Calculated properties

CuAu-ordered Ga0.5In0.5Sb by DFT-PBEsol -> B_0 47 GPa
PbS in P63/mmc by PET-OMat-S (machine-learned potential) -> average volume per atom 27.4 Å³ per atom; vs observed: PbS (Fm-3m): volume = 25.98 Å³/atom (200 K, diffraction)
Li in Im-3m, -1.5% biaxial strain in the (111) plane by DFT-PBEsol -> resistivity ρ at 300 K 11.4 μΩ-cm; vs observed: unstrained Li (bcc, Im-3m): resistivity = 9.28 μΩ cm (293 K)
antifluorite Rb2S, -1.6% biaxial strain in the (001) plane by PBE0@PBE -> calculated energy band gap 3.78 eV
cubic CdTe, at 1.5 GPa by DFT-PBE -> average volume per atom 34.8 Å³ per atom; vs observed: CdTe (F-43m) at ambient pressure: volume = 34.01 Å³/atom (diffraction)
monoclinic ZrO2, at 6 GPa by DFT-PBE -> CBM effective mass 1.36 m_0
wurtzite CdSe in P63mc, -2% biaxial strain in the (0001) plane by PET-OMat-S (machine-learned potential) -> average volume per atom 29.2 Å³ per atom; vs observed: unstrained CdSe (P63mc): volume = 28.05 Å³/atom (diffraction)
dolomite-type MgB2SnO6 by PET-OMAD-S (machine-learned potential) -> average volume per atom 9.6 Å³ per atom; vs observed: volume = 9.55 Å³/atom (diffraction)
NbTiCN in P3m1, on the lattice of NbWCN by DFT-PBEsol -> density of states within about 0.2 eV of the Fermi energy 0.758 states/eV per atom, mean Fermi speed 2.469 10⁵ m/s, direction-averaged ω_p 3.693 eV, ω_p (basal plane) 4.022 eV, Drude ħω_p (c-axis component) 2.928 eV, orientation-averaged ρλ product 10.30 10⁻¹⁶ Ω m²
MgZn2Te3 in P3m1 by DFT-r2SCAN (remark: doubtful: it includes the strain energy of another functional's geometry) -> formation energy from the elements -0.72 eV/atom
PdAsSe in P213, on the lattice of NiAsSe by DFT-PBEsol -> density of states within about 0.4 eV of the Fermi energy 0.403 states/eV per atom
Ti2Fe in I4/mcm by DFT-PBEsol (remark: without LO-TO splitting) -> maximum zone-center phonon frequency (no LO-TO splitting) 328 cm^-1
rock salt MgS, +2% biaxial strain in the (001) plane by RPBE -> hole effective mass (harmonic mean over directions) 0.506 m_0, energy relative to the unstrained structure 5.965 meV atom⁻¹, mean biaxial stress (tension positive) 2.530 GPa
O3-LiCoO2, at 15 GPa by DFT-PBEsol (remark: doubtful) -> calculated smallest valence-to-conduction band gap at the same k-point 1.118 eV
ZnAl2O4 spinel, +2.4% uniaxial strain along [001], other dimensions held by HSE06@PBE -> calculated smallest valence-to-conduction band gap at the same k-point 5.740 eV
InGaBP3 in Imm2, on the lattice of InGaBAs3 by DFT-PBEsol -> calculated energy band gap 0.38 eV